RbLi2PbSe4 (I4mm, No. 107) / PET-OMat-S (machine-learned potential) / average volume per atom: 25.2 Å3/atom
hexagonal close-packed ruthenium, at 12 gigapascals / PBEsol / ΔV/V: -3.130 %
HZO (Cmmm, No. 65) / r2SCAN (remark: doubtful: it includes the strain energy of another functional's geometry) / energy difference ΔE with respect to the P-4m2 phase: 13.91 meV per atom
Ca2BiNbO6 (Pmm2, No. 25) / revTPSS (remark: doubtful) / harmonic mean of the directional hole effective masses: 1.156 mₑ
ZrWGe2 (P-6m2, No. 187) / PBE / N(E) within ~0.2 eV of EF: 0.919 states/eV per atom / average electron speed at the Fermi level: 3.637 10⁵ m/s / ħω_p (directional average): 4.400 eV / basal-plane Drude plasma energy ħω_p: 4.302 eV / Drude plasma energy ħω_p along the c axis: 4.589 eV / direction-averaged ρλ: 10.76 10⁻¹⁶ Ω m²
ilmenite-type magnesium titanate, biaxial ε∥ = +2%, (0001) plane / PBE0 / calculated band gap: 5.79 eV; vs lab value: unstrained MgTiO3 (geikielite, R-3): band gap = 3.7 eV
K2TaSbO6 (P4/mmm, No. 123) / r2SCAN / average electron effective mass: 0.25 mₑ
TiSiO4 (Pnc2) / PBE / calculated minimum direct band gap: 2.654 eV
beta-tin germanium / PBEsol / incompressibility: 79 GPa; vs lab value: Ge (Fd-3m): bulk modulus = 77.2 GPa
CdZnS2 (P-4m2, No. 115), biaxial ε∥ = -0.5%, (110) plane / PBE / lowest q = 0 optical phonon frequency ν_opt (minus sign if imaginary): 69.52 cm^-1 / mean clamped-ion dielectric constant: 6.114 / polarization-averaged long-wavelength refractive index: 2.473
fluorite-type lutetium dihydride, biaxial ε∥ = +0.75%, (110) plane / r2SCAN / average volume per atom: 10.5 Å3/atom; vs lab value: unstrained LuH2 (Fm-3m): volume = 10.62 Å³/atom (diffraction)
Al2SeS (P-3m1) / PBE+D3(BJ) / single-crystal elastic constant C33: 37.59 GPa / single-crystal elastic constant C44: 8.86 GPa / Poisson's ratio (Voigt–Reuss–Hill average): 0.250
HfSiC2 (P63mc, No. 186) / PBEsol / average volume per atom: 13.0 Å3/atom
PbGe5C6 (P3m1, No. 156), lattice fixed to that of PbSi5C6 / r2SCAN+D3(BJ) / calculated band gap: 1.15 eV
Ti5CN4 (C2/m) / r2SCAN / N(E) within ~0.2 eV of EF: 0.348 states/eV per atom
siderite (iron carbonate) / PBE+U (remark: not the ground state) / magnetization M: 0.00 μB/atom